formula & space group & system & method & remark & compression modulus [GPa] & lab value \\
\hline
Ag$_4$Au$_5$Mn & P2/m, No. 10 & - & DFT (r2SCAN) & not the ground state & 123 & - \\
Sr$_2$HfS$_4$ & Pbam, No. 55 & - & DFT (PBEsol) & - & 58 & - \\
ZrV$_2$Ti$_3$Ge$_2$Si & Amm2, No. 38 & - & MACE-MPA-0 (machine-learned potential) & - & 144 & - \\
NaBiHf2O6 & C2/m & - & MACE-MPA-0 (machine-learned potential) & - & 65 & - \\
Rb$_2$PdSSe & C2/m, No. 12 & C2/m order with 50% unlike pairs & PET-MAD-S 1.6 (machine-learned potential) & - & 33 & - \\
Co$_8$ZnInAl$_6$ & Fmmm, No. 69 & - & MACE-MPA-0 (machine-learned potential) & - & 176 & - \\
Sn$_2$ZnN & P6$_3$/mmc, No. 194 & - & DFT (r2SCAN) & - & 66 & - \\
AlMnPd$_6$ & P4/mmm, No. 123 & - & MACE-MPA-0 (machine-learned potential) & - & 144 & - \\
TaNi$_4$ & I4/m, No. 87 & - & MACE-MPA-0 (machine-learned potential) & - & 199 & - \\
IrPd & I41/amd & - & SevenNet-0 (machine-learned potential) & - & 230 & - \\
Hg$_2$Cd$_5$S$_7$ & I$\bar{4}$m2, No. 119 & - & SevenNet-0 (machine-learned potential) & - & 49 & - \\
TlBiS$_2$ & R3m, No. 160 & - & PET-OMat-S (machine-learned potential) & - & 33 & TlBiS2 (R-3m): bulk modulus 37.6 GPa \\
SrCaFeGeO$_6$ & P4$_2$/mmc, No. 131 & - & PET-OMat-S (machine-learned potential) & - & 130 & - \\
ScPd$_6$Sb & P4/mmm, No. 123 & - & SevenNet-l3i5 (machine-learned potential) & - & 156 & - \\
Cu$_2$AlInO$_4$ & R$\bar{3}$m, No. 166 & - & SevenNet-l3i5 (machine-learned potential) & - & 146 & - \\
Zn$_2$Cd$_2$S$_3$Se & P4/mmm, No. 123 & - & MACE-MPA-0 (machine-learned potential) & - & 75 & - \\
CdSe & P63/mmc & started as C2/m & rev-vdW-DF2 & - & 51 & CdSe (P63mc): bulk modulus 53.2 GPa (ultrasonics) \\
Sr$_2$Ca$_2$Sb$_2$S & I4/mmm, No. 139 & - & PET-OMAD-S (machine-learned potential) & - & 40 & - \\
Ta$_2$Re & I4/mmm, No. 139 & - & SevenNet-0 (machine-learned potential) & - & 224 & - \\
V$_4$PbC$_2$As & P$\bar{6}$m2, No. 187 & - & PET-OMat-S (machine-learned potential) & - & 146 & - \\
InAl3BP5 & Cm & - & MACE-MPA-0 (machine-learned potential) & - & 87 & - \\
Sc3Ag2In & P4/mmm & - & DFT (PBEsol) & - & 86 & - \\
Hf$_8$CoPd$_3$ & P4/mmm, No. 123 & - & MACE-MPA-0 (machine-learned potential) & - & 137 & - \\
LiRhS$_2$ & R$\bar{3}$m, No. 166 & - & PET-OMat-S (machine-learned potential) & - & 71 & - \\